Computed values

Compound  Symmetry  System  Functional  Remark  Result  expt.
L12 WCo₃  -  -  revPBE  -  net magnetic moment μ 0.00 μB/atom  -
FeCoTe₂  P4̄m2  two-dimensional structure, layer count 3  rev-vdW-DF2  doubtful  cleavage energy Ecl 0.46 J/m2  -
ScInN2  Pmm2  -  DFT-PBEsol  -  E_form -0.91 eV/atom  -
ordered In₀.₄Ga₀.₆As₀.₂Sb₀.₈  Cm  germanium-for-indium substitution (Ge(In)) (next to 2 As and 2 Sb), dopant: Ge, 25%  DFT-r2SCAN  -  cell parameter a 14.51 Å; length of lattice vector b 4.413 Å; c 10.70 Å; average nearest-neighbor distance at the 4-coordinate dopant site 2.652 Å; lattice volume change on a per-atom basis -0.501 %  -
2H-LaBr2  P63/mmc  sheet, 2 layers  DFT (LDA)  -  work function Φ 4.57 eV  -
NdB₆ (neodymium hexaboride)  Pm3̄m  (110) facet, 5.8 Å thick film  SevenNet-l3i5 (machine-learned potential)  -  E_surf 2.28 J/m2  -
Li₂ZnSi₂O₆  P2  -  DFT-PBE  -  ρ_calc 2.708 g cm⁻³; mean NN distance 1.724 Å; cell parameter a 5.274 Å; length of lattice vector b 5.806 Å; c 5.316 Å; lattice parameter β (conventional cell) 119.3 °  -
CuPt-ordered InGaAs2  R3m  (11-20) surface, 12.5 Å film  DFT-r2SCAN  -  E_surf 0.58 J/m2  -
ordered CdTe₀.₂₅Se₀.₇₅  P4̄3m  -  WC  -  calculated energy gap 0.28 eV  -
Ti₅C₂N₃  C2/m  -  DFT-PBEsol  -  density of electronic states g(E) within roughly 0.4 eV on either side of the Fermi level 0.328 states/eV per atom  -
(010)-oriented monoclinic yttrium niobate surface  -  5.5 Å thick film  DFT-PBEsol  -  IP 7.11 eV  -
InGaZnO₄ (IGZO)  R3m  (112̄0) facet, 8.2 Å thick film  r²SCAN+D3(BJ)  -  CBM depth below vacuum 4.31 eV  -
Bi3SbO4Br4  -  sheet  DFT (LDA)  doubtful: it includes the strain energy of another functional's geometry  mixing energy relative to isostructural BiOBr and SbOBr sheets -4.334 meV/atom  -
cubic Ag2O  Pn-3m  neutral Ag vacancy, 24-atom cell  DFT-PBEsol  -  mean outward relaxation of the nearest neighbours around the defect -0.292 Å; maximum host-atom displacement 0.292 Å  -
Rb2CdICl3  Immm  -  PBE+D3(BJ)  -  harmonic average of the effective mass of holes over crystal directions 0.643 m_0  -
(112̄0)-oriented Hg₃S₂Te surface  P3m1  8.5 Å thick film  DFT (LDA)  -  E_surf 0.22 J/m2  -
(112̄0)-oriented ordered ZnSe₀.₅Te₀.₅ surface  R3m  6.2 Å thick film  PBE+D3  -  IP 5.31 eV  -
rock salt calcium sulfide  -  -  PET-OMAD-S (machine-learned potential)  -  E_form -2.22 eV/atom  formation enthalpy = -482 kJ/mol (cubic)
Ba₂ZrSnO₆  Fm3̄m  chlorine-for-oxygen substitution (Cl(O)), on 1 of 24 sublattice sites  RPBE  doubtful: it includes the strain energy of another functional's geometry  ΔE_sub 4.35 eV  -
MoPI  P63mc  sheet, 3 layers  PBE+D3(BJ)  -  cleavage energy Ecl 1.33 J/m2  -
CrOBr (chromium oxybromide)  Pmmn  -  r²SCAN+rVV10  -  largest atomic spin magnetic moment 2.927 Bohr magnetons  -
HfZr₂GeO₈  Pm  neutral lithium interstitial (Liᵢ), 24-atom cell, μi = μi(pure element)  DFT-PBE  doubtful: it includes the strain energy of another functional's geometry  defect formation energy -0.49 eV  -
(001)-oriented orthorhombic platinum silicide surface  -  14.8 Å thick film  DFT-PBEsol  -  E_surf 1.73 J/m2  -
ordered Ga₀.₂₅Al₀.₇₅P₀.₂₅As₀.₇₅  R3m  -  DFT-r2SCAN  doubtful: it includes the strain energy of another functional's geometry  E_form -0.59 eV/atom  -
InTaO₄ (indium tantalate)  -  (001) thin film, roughly 8 Å in thickness, outermost O sites occupied by Te  DFT-PBEsol  -  CBM depth below vacuum 4.61 eV  -
Ni₆In₂BiSb  Pmm2  -  DFT-r2SCAN  -  density of electronic states g(E) within roughly 0.4 eV on either side of the Fermi level 0.551 states/eV per atom  -
InS (indium monosulfide)  P6̄m2  two-dimensional structure, layer count 2  HSE06+D3(BJ)  -  calculated minimum vertical band gap 2.307 eV  bulk InS (Pnnm): smallest direct gap = 2.45 eV (single crystal, 290 K, electroreflectance)
PbSiGe2  R3m  -  PET-MAD-S 1.6 (machine-learned potential)  -  single-crystal elastic constant C44 25.89 GPa  -
Li2TaNbO6  Amm2  (010) surface, 10.0 Å film  DFT (LDA)  -  calculated energy gap 2.79 eV  -
cubic gallium antimonide  -  tin-for-gallium substitution (Sn(Ga)), on 1 of 16 sublattice sites  PET-OMat-S (machine-learned potential)  -  ΔE_sub 0.57 eV  -
YSc₂AlN₄  Cm  -  HSEsol  -  calculated energy gap 1.37 eV  -
Li3Ga2  R-3m  (0001) surface, 4.6 Å film  DFT-PBEsol  -  work function Φ 2.77 eV  -